Simulation summary

Task: estimate the rev-vdW-DF2 result for orthorhombic SeO$_2$ (Pmc2$_1$) (+2% (010) biaxial strain) (remark: doubtful: it relaxed to a cell whose proportions differ from the given one's by over 8%).
Answer: average volume per atom 14.6 Å³ per atom
As measured, unstrained SeO2 (P42/mbc) has a volume of 14.65 Å³/atom (173 K, diffraction).

Task: estimate the r2SCAN meta-GGA result for stannite Ag$_2$ZnSiSe$_4$ (-1.5% (001) biaxial strain).
Answer: average volume per atom 23.8 Å³ per atom

Q: What does HSE06 hybrid DFT give for Sr2GeTe4 (P21/m)?
A: The calculated bandgap energy is 0.95 eV.

Q: What does MACE-MPA-0 (machine-learned potential) give for CsNa2SbSe4 (I-42m) (+1.6% uniaxial strain along [100], other dimensions held)?
A: The strain-induced change in total energy is 0.856 meV atom⁻¹ and the σ (uniaxial, tension positive) is 0.477 GPa.

Task: estimate the DFT (PBEsol) result for CsTlZn2P2 (P-3m1).
Answer: stiffness matrix element C33 58.64 GPa, stiffness matrix element C44 18.89 GPa, Poisson's ratio (Voigt–Reuss–Hill average) 0.248, polycrystalline longitudinal sound velocity 3.677 km/s, polycrystalline transverse sound velocity 2.128 km/s and θ$_D$^el 240.7 K

Q: What does r2SCAN meta-GGA give for rhombohedral SnBi$_2$HfO$_6$ (R3)?
A: The enthalpy of formation is -1.94 eV atom⁻¹.

Task: estimate the DFT (PBEsol) result for rhombohedral TiRhCoGe (R3m) (-0.8% (0001) biaxial strain) (remark: doubtful: the gap is so narrow that the bands may be inverted).
Answer: m$_h$* (harmonic average over directions) 0.441 m₀

Q: What does HSE06 hybrid DFT give for monoclinic HgGeZn$_2$Te$_4$ (C2/m)?
A: The calculated bandgap energy is 0.00 eV.